Calculated properties

We ran r2SCAN meta-GGA on rhombohedral BiAu2LiCl6 [R-3] and found that its lowest zone-center optical phonon frequency (negative if imaginary) is -25.83 cm-1, its mean clamped-ion dielectric constant is 4.355, its static refractive index n(0) averaged over directions is 2.087 and its birefringence (ne − no) is -0.249. We ran PET-OMAD-S (machine-learned potential) on tetragonal HgAg2GeS4 [I-42m] and found that its lowest zone-center optical phonon frequency (negative if imaginary) is 31.91 cm-1. We ran PET-MAD-S 1.6+D3(BJ) (machine-learned potential) on monoclinic BiAsTe2S [P2/m] (lattice parameters set to BiSbTe2S values) and found that its lowest zone-center optical phonon frequency (negative if imaginary) is -81.00 cm-1. We ran r2SCAN meta-GGA on Sn2Si3 [Imm2] and found that its lowest zone-center optical phonon frequency (negative if imaginary) is 42.98 cm-1. When tetragonal AuNiTi2 [P4mm] is calculated with DFT (PBEsol), the lowest zone-center optical phonon frequency (negative if imaginary) is 129.6 cm-1, the basal-plane ρe-ph at 300 K is 19.49 micro-ohm cm, the c-axis electron-phonon resistivity at 300 K is 31.59 micro-ohm cm, the λep is 0.274 and the mean free path le of conduction electrons at 300 K is 6.248 nm. We ran MACE-MPA-0 (machine-learned potential) on tetragonal Cu2Mg2Ba [I4/mmm] and found that its lowest zone-center optical phonon frequency (negative if imaginary) is 90.55 cm-1. When orthorhombic NbTaHf [Imma] is calculated with HSE06 hybrid DFT, the lowest zone-center optical phonon frequency (negative if imaginary) is 31.62 cm-1. When TiAl2 [Cmmm] (-3% biaxial strain in the (100) plane, other dimensions held) is calculated with DFT (PBEsol), the lowest zone-center optical phonon frequency (negative if imaginary) is 229.6 cm-1. We ran DFT (PBEsol) on orthorhombic gallium phosphate [Cmcm] (lattice parameters set to GaVO4 values) and found that its lowest zone-center optical phonon frequency (negative if imaginary) is -82.01 cm-1, its mean clamped-ion dielectric constant is 3.479 and its static refractive index n(0) averaged over directions is 1.865. Measurements on unstrained GaPO4 (P3121) find an electronic permittivity of 2.57 (optical). Measurements on unstrained GaPO4 (cristobalite type) find a refractive index of 1.56 (at 589 nm). We ran DFT (PBEsol) on BaInSiF [P4/nmm] and found that its lowest zone-center optical phonon frequency (negative if imaginary) is 59.01 cm-1. We ran r2SCAN meta-GGA on Pb6SSe3Te2 [C2/m] and found that its lowest zone-center optical phonon frequency (negative if imaginary) is -50.54 cm-1. When hexagonal Au3BaB2 [P6/mmm] is calculated with PET-MAD-S 1.6 (machine-learned potential), the lowest zone-center optical phonon frequency (negative if imaginary) is 13.93 cm-1. We ran PET-OMAD-S (machine-learned potential) on MgYAu2Hg2 [P-3m1] (on the lattice of MgYAu2Zn2) and found that its lowest zone-center optical phonon frequency (negative if imaginary) is 32.35 cm-1. When orthorhombic Ga3Au6Nb2Ta [Cmmm] is calculated with PET-OMAD-S (machine-learned potential), the lowest zone-center optical phonon frequency (negative if imaginary) is 60.10 cm-1. We ran DFT (PBEsol) on orthorhombic palladium tetrafluoride [Fdd2] (under biaxial strain of +1.6% in the (001) plane) and found that its lowest zone-center optical phonon frequency (negative if imaginary) is 40.33 cm-1. We ran PET-OMat-S (machine-learned potential) on TaNb2TiC4 [P3m1] and found that its lowest zone-center optical phonon frequency (negative if imaginary) is 104.1 cm-1. We ran HSE06 hybrid DFT on L12 AgPt3 (uniaxial [110] strain of +2%) and found that its lowest zone-center optical phonon frequency (negative if imaginary) is 117.8 cm-1. When delafossite CoPdO2 [R-3m] ((10-10) biaxial strain, ε∥ = +1.6%, ε⊥ = 0) is calculated with PET-OMat-S (machine-learned potential), the lowest zone-center optical phonon frequency (negative if imaginary) is 152.7 cm-1. We ran SevenNet-l3i5 (machine-learned potential) on PtAg3Zn4 [P4/mmm] and found that its lowest zone-center optical phonon frequency (negative if imaginary) is 31.76 cm-1. We ran MACE-MPA-0 (machine-learned potential) on cubic FeAlSr6O2 [Fm-3m] (uniaxial [111] strain of -0.5%) and found that its lowest zone-center optical phonon frequency (negative if imaginary) is -33.10 cm-1. We ran r2SCAN meta-GGA on MgCd3O4 [Cmmm] and found that its lowest zone-center optical phonon frequency (negative if imaginary) is 97.18 cm-1. When tetragonal Ru2BaSb2 [I4/mmm] is calculated with DFT (PBEsol), the lowest zone-center optical phonon frequency (negative if imaginary) is 88.11 cm-1. We ran DFT (PBEsol) on purple plague (AuAl2) [Fm-3m] (-1.5% biaxial strain in the (111) plane) and found that its lowest zone-center optical phonon frequency (negative if imaginary) is 233.4 cm-1. When orthorhombic Ti3RuCN [Amm2] is calculated with HSE06 hybrid DFT, the lowest zone-center optical phonon frequency (negative if imaginary) is -57.04 cm-1.